Simulation summary

* MnNi4 [I4/m]: DFT (r2SCAN) average volume per atom 11.1 Å³/atom
* PbHgS2 [P21/m]: rev-vdW-DF2 average volume per atom 25.1 Å³/atom
* TiNb4 [I4/m]: DFT-PBEsol average volume per atom 17.3 Å³/atom
* Ca3NiMnO6 [R-3c], -2.4% (11-20) biaxial strain: DFT (r2SCAN) (remark: not the ground state) average volume per atom 11.1 Å³/atom
* Hf4MnRh3 [P4/mmm], uniaxially strained by +1.6% along [110]: DFT-PBEsol average volume per atom 16.5 Å³/atom
* LuAuO2 [R-3m]: DFT (r2SCAN) average volume per atom 15.7 Å³/atom
* Ti6AuIn [Pm-3], at p = 1.5 GPa: DFT (r2SCAN) average volume per atom 16.9 Å³/atom
* CS2 [Cmce], at p = 3 GPa: rVV10 average volume per atom 20.6 Å³/atom
* Cu2O [P42/mnm]: DFT-PBEsol average volume per atom 11.0 Å³/atom; vs measured: Cu2O (Pn-3m): volume = 12.96 Å³/atom (diffraction)
* half-Heusler TiNiPb [F-43m]: DFT (LDA) average volume per atom 17.3 Å³/atom
* FePtSi [P63/mmc]: DFT-PBEsol average volume per atom 13.0 Å³/atom
* Cd5MgS3Se3 [P3m1]: DFT-PBEsol average volume per atom 26.1 Å³/atom
* K5PdAgO2 [P4/mmm], uniaxially strained by -1% along [001]: DFT-PBEsol average volume per atom 28.3 Å³/atom
* Nb3Mo3SnGe [R3]: hybrid DFT (HSE06) average volume per atom 16.5 Å³/atom
* Cs2CrClBr5 [I4mm]: SOGGA average volume per atom 31.2 Å³/atom
* gaspéite (NiCO3): DFT (r2SCAN) (remark: not the ground state) average volume per atom 8.9 Å³/atom; vs measured: volume = 8.98 Å³/atom (diffraction)
* Ni2Cu4Al9 [P-3m1], at 5 GPa: EAM (force field) average volume per atom 15.1 Å³/atom
* Y4CoPtPd [P2/m]: hybrid DFT (HSE06) average volume per atom 22.7 Å³/atom
* VCu2 [Cmcm]: DFT-PBEsol average volume per atom 12.0 Å³/atom
* ordered TaW0.2Mo0.8 [P4/mmm]: HISS average volume per atom 16.5 Å³/atom
* AgSn2InTe4 [Cmmm]: PET-OMAD-S (machine-learned potential) average volume per atom 28.3 Å³/atom
* CuInSn [R-3m]: DFT-PBEsol average volume per atom 21.4 Å³/atom
* Mo5Ru3Ni2 [Cm], at p = 7.5 GPa: hybrid DFT (HSE06) average volume per atom 13.4 Å³/atom
* Bi-V: DFT (r2SCAN) average volume per atom 31.1 Å³/atom; vs measured: Bi (R-3m): volume = 34.99 Å³/atom (4 K, diffraction)
* EuPtAl2 [Cmcm]: HSEsol average volume per atom 20.9 Å³/atom
* Ag5FI4 [I4/mmm]: GFN1-xTB (tight binding) average volume per atom 28.1 Å³/atom
* BaNbP2 [R-3m]: PET-MAD-S 1.6 (machine-learned potential) average volume per atom 22.6 Å³/atom
* Mg8SeTe7 [Pmm2], +3% uniaxial strain along [010]: CHGNet 0.3.0 (machine-learned potential) average volume per atom 33.6 Å³/atom
* Be5Fe [F-43m], uniaxially strained by -3% along [001]: DFT (LDA) average volume per atom 7.7 Å³/atom
* Mg4CdHgS6 [P2/m]: optB88-vdW average volume per atom 19.2 Å³/atom
* CaCu2O3 [Pmmn], +1% (001) biaxial strain: hybrid DFT (HSE06) average volume per atom 12.5 Å³/atom
* antiperovskite Ca3SnO [Pm-3m]: hybrid DFT (HSE06) average volume per atom 22.6 Å³/atom; vs measured: volume = 22.59 Å³/atom (diffraction)